{"compound": "LiPtFeF6", "space_group": "P-31c", "method": "PBE+U", "maximum site-projected spin moment [μ_B]": 4.340}
{"compound": "BaLaCo2O6", "space_group": "P4/mmm", "system": "biaxial ε_∥ = -2%, (001) plane", "method": "DFT (PBEsol)", "remark": "doubtful", "maximum site-projected spin moment [μ_B]": 1.682}
{"compound": "VOF", "space_group": "R-3m", "method": "DFT (PBEsol)", "maximum site-projected spin moment [μ_B]": 1.585}
{"compound": "CeVO4", "space_group": "I41/amd", "method": "revPBE", "maximum site-projected spin moment [μ_B]": 0.728}
{"compound": "MnNiCl4", "space_group": "Cmmm", "system": "+1.5% shear, axes [001] and [010]", "method": "DFT (PBE)", "maximum site-projected spin moment [μ_B]": 4.175, "total energy per atom referenced to zero strain [meV per atom]": 0.336, "shear stress [GPa]": 0.345}
{"compound": "Ba5MoV4O15", "space_group": "Cmmm", "method": "PBE+U", "maximum site-projected spin moment [μ_B]": 1.490}
{"compound": "Ba2NaRuO6", "space_group": "Fm-3m", "method": "hybrid DFT (HSE06)", "maximum site-projected spin moment [μ_B]": 0.632}
{"compound": "La2Ni12P7", "space_group": "P-3", "method": "DFT (PBE)", "maximum site-projected spin moment [μ_B]": 0.000}
{"compound": "Mn2HfTiO6", "space_group": "R3", "system": "biaxial ε_∥ = +0.5%, (0001) plane", "method": "DFT (PBEsol)", "maximum site-projected spin moment [μ_B]": 4.518}
{"compound": "SrCa2V2O8", "space_group": "R-3m", "method": "DFT (r2SCAN)", "maximum site-projected spin moment [μ_B]": 0.000}
{"compound": "Au3VO4", "space_group": "C2/c", "method": "PBE+U", "maximum site-projected spin moment [μ_B]": 0.000}
{"compound": "BaCoInF7", "space_group": "C2/c", "method": "DFT (r2SCAN)", "maximum site-projected spin moment [μ_B]": 2.750}
{"compound": "MnTe", "space_group": "P63/mmc", "experimental value": "ordered moment 4.8 μB (hexagonal NiAs type, for Mn, neutron diffraction)", "method": "DFT (PBEsol)", "maximum site-projected spin moment [μ_B]": 3.777}
{"compound": "CuCrO4", "system": "nanosheet", "method": "WC", "remark": "doubtful", "maximum site-projected spin moment [μ_B]": 0.242}
{"compound": "KCrF4", "space_group": "Fd-3m", "method": "PBE+U", "maximum site-projected spin moment [μ_B]": 2.960}
{"compound": "K2Mn2F7", "space_group": "Imma", "method": "DFT (r2SCAN)", "maximum site-projected spin moment [μ_B]": 4.510}